First-principles data

Q: What does DSH give for neutral S on the Se site (site 3 of 3) in trigonal MgZn7S5Se3 (P3m1) (48-atom host supercell)?
A: The calculated widest gap near the Fermi level is 3.275 eV and the calculated gap between filled and empty levels is 3.275 eV.

Q: What does r²SCAN+D3(BJ) give for orthorhombic Zr3GaN (Cmcm)?
A: The density of states within about 0.4 eV of the Fermi level is 0.542 states/eV per atom.

Task: estimate the r²SCAN result for Fe replacing Pd in cubic PtPd6Ag (Fm-3m) (substitution level 1/24).
Answer: spin polarisation near the Fermi level -22.42 % and largest spin moment on one atom 3.637 μB

Q: What does GGA-PBEsol give for neutral Ge on the Al site in tetragonal BaAgAlGe2 (I-4m2) (25-atom host supercell)?
A: The density of states within about 0.4 eV of the Fermi level is 0.374 states/eV per atom.

Q: What does GGA-PBEsol give for Sc3Ti3Zn7 (R3m)?
A: The volume is 16.1 Å³/atom.

Q: What does TASK give for the (001) surface of monoclinic AlNbO4 (P2/c) (9.7 Å thick film)?
A: The electron affinity is 3.15 eV.

Q: What does HSE give for Li substituting for Si (next to 4 Hf and 4 Si) in HfSi2 (C2/c) (1 in 20)?
A: The density of states within about 0.4 eV of the Fermi level is 0.184 states/eV per atom.

Q: What does HSE give for a neutral As vacancy in monazite-type LaAsO4 (P21/c) (24-atom cell)?
A: The mean outward shift of the defect site's first shell of neighbours is -0.412 Å and the largest shift of a host atom is 1.459 Å.

Q: What does rev-vdW-DF2 give for 2H-WTe2?
A: The volume is 25.5 Å³/atom.

Task: estimate the r²SCAN result for I substituting for Br in Cs2CuBrCl6 (I4/mmm) (1 in 4).
Answer: calculated widest gap near the Fermi level 1.200 eV

Q: What does r²SCAN give for the neutral Mg vacancy in monoclinic MgAu3Cu (C2/c) (30-atom cell, μ_i = μ_i(pure element))?
A: The formation energy is 1.83 eV.

Task: estimate the GGA-PBEsol result for the (100) surface of orthorhombic WRh3 (Pmmn) (8.6 Å thick film).
Answer: density of states within about 0.2 eV of the Fermi level 1.086 states/eV per atom

Q: What does r²SCAN give for BaCuNiP4 (I-4m2)?
A: The density is 5.030 g/cm³, the mean distance to the nearest neighbour is 2.383 Å, the mean distance from Ni to its 4 nearest neighbours is 2.220 Å and the mean distance from Cu to its 4 nearest neighbours is 2.288 Å.

Task: estimate the GGA-PBEsol result for Ni replacing Co in C15 YbCo2 (substitution level 1/16) (remark: doubtful).
Answer: density of states within about 0.4 eV of the Fermi level 2.801 states/eV per atom and net spin moment of the cell 20.36 μB

Task: estimate the r²SCAN result for monoclinic Sn2PN3 (P2_1).
Answer: volume 13.5 Å³/atom

Task: estimate the HSEsol+SOC result for the (010) surface of monoclinic HfW3C4 (C2/m) (7.8 Å thick film).
Answer: density of states within about 0.2 eV of the Fermi level 0.341 states/eV per atom

Q: What does GGA-PBEsol give for orthorhombic Mg5Rh6Te (Cmmm) (remark: without LO-TO splitting)?
A: The highest zone-center phonon is 342 cm-1.

Task: estimate the r²SCAN result for CuSn2SeS3 (R-3m).
Answer: density of states within about 0.4 eV of the Fermi level 0.359 states/eV per atom

Task: estimate the HSE06+D3 result for monoclinic AsSe2 (C2/m).
Answer: mean spacing of the layers 5.062 Å

Task: estimate the LDA result for Sn replacing Al (next to 2 Co and 6 Fe) in orthorhombic FeCoAl2 (Pmma) (substitution level 1/16) (remark: doubtful: the result may owe much to the strain of another method's geometry).
Answer: net spin moment of the cell 3.491 μB and largest spin moment on one atom 1.159 μB

Q: What does r²SCAN+rVV10 give for Co replacing Pt in rhombohedral MnPt2Sn4 (R-3m) (substitution level 1/8)?
A: The density of states within about 0.4 eV of the Fermi level is 0.320 states/eV per atom, the spin polarisation near the Fermi level is 1.69 %, the net spin moment of the cell is 15.12 μB and the largest spin moment on one atom is 3.983 μB.

Q: What does r²SCAN+D3(BJ)-ATM give for a neutral Mg vacancy in MgZn4 (C2/m) (30-atom cell, Zn-rich) (remark: doubtful)?
A: The formation energy is 0.74 eV.

Task: estimate the r²SCAN result for the (010) surface of monoclinic Ba2N2F (C2/c) (8.2 Å thick film).
Answer: calculated band gap 0.33 eV

Q: What does vdW-DF3-opt2 give for the (100) surface of monoclinic Zn6S5Te (C2) (11.6 Å thick film) (remark: doubtful: it includes the strain energy of another functional's geometry)?
A: The surface energy is 0.60 J/m2.

Q: What does MACE-MPA-0 (machine-learned potential) give for trigonal V4In2CN (P-3m1)?
A: The volume is 13.2 Å³/atom.

Task: estimate the optPBE-vdW result for a film with its surfaces parallel to the (101) planes of Ti2Pd (with a thickness of about 12 Å).
Answer: density of states within about 0.2 eV of the Fermi level 1.003 states/eV per atom

In experiments on bulk FeSb2 (orthorhombic marcasite-type, Pnnm), the band gap is 0.03 eV (single crystal, 10 K, infrared reflectivity).
Task: estimate the r²SCAN+rVV10 result for the (010) surface of orthorhombic FeSb2 (Pnnm) (9.6 Å thick film).
Answer: calculated band gap 0.00 eV

Q: What does mBEEF give for Cl replacing O (site 2 of 2) in monoclinic ReO2F3 (P2_1/c) (substitution level 1/16) (remark: doubtful: it includes the strain energy of another functional's geometry)?
A: The substitution energy is 1.44 eV.

Q: What does r²SCAN give for the (010) surface of BaCo2Ga5 (Immm) (17.2 Å film)?
A: The mean distance to the nearest neighbour is 2.461 Å, the distance between the film's outermost nuclei is 15.99 Å and the shortest distance between two atoms is 2.244 Å.

Task: estimate the r²SCAN result for the (100) surface of tetragonal SrPdZnGe2 (I-4m2) (4.3 Å thick film).
Answer: work function 3.26 eV

Task: estimate the HSE result for the (010) surface of In2Al2PSb3 (Cm) (10.9 Å film).
Answer: ionization potential 5.28 eV

Q: What does PBEsol+DMFT give for tetragonal MnIr3Al2 (P4/mmm)?
A: The largest lasting moment of a d shell in the paramagnet is 3.832 μB and the largest instantaneous moment of a d shell is 3.955 μB.